## NiAg2In [No. 156]
PET-OMat-S (machine-learned potential) results
bulk modulus: 81 GPa

## L12 MnNi3
MACE-MPA-0 (machine-learned potential) results
bulk modulus: 191 GPa

## rutile stannic oxide [No. 136]
rigid-ion Morse (force field) results
bulk modulus: 213 GPa
observed: bulk modulus = 200 GPa (cassiterite, isothermal)

## Ba2LiGaO4 [No. 123]
SevenNet-0 (machine-learned potential) results
bulk modulus: 75 GPa

## In2AlNAs2 [No. 44]
GGA-PBE results
bulk modulus: 72 GPa

## BaPd2PSb [No. 99]
MACE-MPA-0 (machine-learned potential) results
bulk modulus: 49 GPa

## Li4MgCdO4 [No. 12]
MACE-MPA-0 (machine-learned potential) results
bulk modulus: 76 GPa

## V2WN3 [P-62c]
PET-OMAD-S (machine-learned potential) results
bulk modulus: 335 GPa

## SnPbSSe [No. 160]
MACE-MPA-0 (machine-learned potential) results
bulk modulus: 45 GPa

## Bi3SbS6 [No. 160]
PET-MAD-S 1.6+D3(BJ) (machine-learned potential) results
bulk modulus: 39 GPa

## Hg3Zn3TeS2Se3 [No. 157]
PET-OMat-S (machine-learned potential) results
bulk modulus: 48 GPa

## Co15Al4 [No. 123]
MEAM (force field) results
bulk modulus: 185 GPa

## BiRuAl2O6 [R3]
PET-OMat-S (machine-learned potential) results
bulk modulus: 164 GPa

## niobium phosphide [No. 187]
GGA-PBE results
bulk modulus: 185 GPa
observed: NbP (I41md): bulk modulus = 207 GPa (synchrotron XRD in a diamond anvil cell)

## ScCu2InO4 [P-3m1]
MACE-MPA-0 (machine-learned potential) results
bulk modulus: 123 GPa

## platinum silicide [No. 186]
GGA-PBE results
bulk modulus: 101 GPa

## GaAl6As5Sb2 [No. 160]
PET-OMat-S (machine-learned potential) results
bulk modulus: 59 GPa

## NbTaC2 [No. 123]
GGA-PBEsol results
bulk modulus: 333 GPa

## ZrSn3S6Se2 [No. 8]
MACE-MPA-0 (machine-learned potential) results
bulk modulus: 32 GPa

## rock-salt scandium arsenide
LDA results
bulk modulus: 100 GPa

## MnNiS2 [No. 166]
MACE-MPA-0 (machine-learned potential) results
bulk modulus: 81 GPa

## Rb4WS4 [No. 215]
PET-OMat-S (machine-learned potential) results
bulk modulus: 10 GPa

## diamond cubic Si [Fd-3m]
LDA results
bulk modulus: 97 GPa
observed: bulk modulus = 97.7 GPa

## Sn5Si3 [No. 160]
GFN1-xTB (tight binding) results
bulk modulus: 62 GPa

## Mg3B2Se6 [Pnnm]
MACE-MPA-0 (machine-learned potential) results
bulk modulus: 46 GPa

## In2GaAl2N5 [R3m]
PET-OMAD-S+D3(BJ) (machine-learned potential) results
bulk modulus: 169 GPa

## MoCo2 [No. 227]
MACE-MPA-0 (machine-learned potential) results
bulk modulus: 196 GPa

## Cu6TaNbS8 [No. 111]
PET-OMAD-S (machine-learned potential) results
bulk modulus: 42 GPa

## InGa2Al3Sb6 [No. 8]
SevenNet-l3i5 (machine-learned potential) results
bulk modulus: 38 GPa

## B2 AuZn [Pm-3m]
GGA-PBEsol results
bulk modulus: 146 GPa
observed: bulk modulus = 122 GPa (neutron scattering in a pressure cell)

## RuIrCo [No. 156]
SevenNet-l3i5 (machine-learned potential) results
bulk modulus: 259 GPa

## MgVCrO4 [No. 74]
PET-OMat-S (machine-learned potential) results
bulk modulus: 161 GPa